{"formula": "Bi1 Te1", "sg": "P4/mmm", "measured": "Bi1 Te1 (P-3m1): formation enthalpy = -34 kJ/mol (298 K, EMF of concentration cells)", "xc": "r2SCAN+D3(BJ)", "remark": "doubtful: it includes the strain energy of another functional's geometry", "formation energy [eV/atom]": -0.07}
{"formula": "Ba2VO3H", "sg": "Immm", "xc": "BEEF-vdW", "formation energy [eV/atom]": -2.21}
{"formula": "AuCoS2", "sg": "R-3m", "xc": "mBEEF", "formation energy [eV/atom]": -0.47}
{"formula": "Ti2Ta3V3", "sg": "Immm", "xc": "SevenNet-0 (machine-learned potential)", "formation energy [eV/atom]": -0.01}
{"formula": "SrScS2", "sg": "R-3m", "xc": "DFT-LDA", "formation energy [eV/atom]": -2.17}
{"formula": "Mo1 N2 V3", "sg": "P3m1", "xc": "RPA@r2SCAN", "formation energy [eV/atom]": -0.71}
{"formula": "ZrV2N", "sg": "Cmmm", "xc": "RPA@r2SCAN", "remark": "doubtful: it includes the strain energy of another functional's geometry", "formation energy [eV/atom]": -0.75}
{"formula": "Ga2 Pb1 Rb2 Sn1", "sg": "P4mm", "xc": "MACE-MPA-0 (machine-learned potential)", "formation energy [eV/atom]": -0.17}
{"formula": "YRu", "sg": "P63/mmc", "xc": "RPA@r2SCAN", "formation energy [eV/atom]": -0.20}
{"formula": "Ge4 Hf1 Pt4 Zr2", "sg": "Immm", "xc": "r2SCAN+rVV10", "formation energy [eV/atom]": -0.83}
{"formula": "As1 C1 Cr4 Zn2", "sg": "P-3m1", "xc": "DFT-LDA", "remark": "doubtful: it includes the strain energy of another functional's geometry", "formation energy [eV/atom]": 0.13}
{"formula": "Ga4 Ti3", "sg": "Immm", "xc": "SevenNet-l3i5 (machine-learned potential)", "formation energy [eV/atom]": -0.40}
{"formula": "Fe3 Mn2 Pt3", "sg": "R-3m", "xc": "vdW-DF2", "remark": "not the ground state; doubtful: it includes the strain energy of another functional's geometry", "formation energy [eV/atom]": 0.12}
{"formula": "C7H8N4O", "sg": "P21", "xc": "r2SCAN+rVV10", "remark": "doubtful: it includes the strain energy of another functional's geometry", "formation energy [eV/atom]": -0.18}
{"formula": "Co2 Mo1 Y2", "sg": "Immm", "xc": "r2SCAN meta-GGA", "formation energy [eV/atom]": -0.01}
{"formula": "V3Pt5", "sg": "Cmmm", "xc": "r2SCAN meta-GGA", "formation energy [eV/atom]": -0.53}